Simulation summary

CrBiTe2 (R-3m), at 3 GPa by DFT (r2SCAN) → volume 28.3 Å³ per atom
InGaO3 (P61) by DFT (PBEsol) → volume 15.8 Å³ per atom [observed: InGaO3 (P63/mmc): volume 11.42 Å³/atom (diffraction)]
UPtPb (P-62m) by BLYP+SOC → net magnetic moment 0.76 μB per atom
Mn3Fe4HgO12 (C2/m) by PBE+U → largest spin moment on one atom 4.230 μB
Cd3MnS2Se2 (R-3m) by MACE-MPA-0 (machine-learned potential) → bulk modulus 67 GPa
Hf2S (P63/mmc), +2.25% shear strain between [0001] and [11-20] by DFT (PBEsol) (remark: doubtful) → density of states within about 0.2 eV of the Fermi level 0.459 states/eV per atom
elpasolite Cs2NaScCl6, (001) in-plane biaxial strain of -2% by DFT (PBEsol) → volume 27.4 Å³ per atom
Na4Co3IrTe8 (R-3m) by SevenNet-l3i5 (machine-learned potential) → elastic constant C11 49.88 GPa, elastic constant C12 29.28 GPa, elastic constant C13 30.41 GPa, elastic constant C33 78.37 GPa, elastic constant C44 -13.44 GPa
NpIr2Ge2 (I4/mmm) by DFT (PBEsol) → lowest optical phonon at the zone centre (negative if imaginary) 90.27 cm⁻¹
FePt3Ni2 (P1), P1 atomic arrangement by r2SCAN+rVV10 (remark: doubtful: it includes the strain energy of another functional's geometry) → formation energy -0.17 eV per atom
LaLiCu2Ni2 (P-3m1), (10-10) in-plane biaxial strain of +2% by PET-MAD-S 1.6 (machine-learned potential) → volume 16.0 Å³ per atom
Co3Pd2 (P4/mmm) by DFT (PBEsol) → volume 12.3 Å³ per atom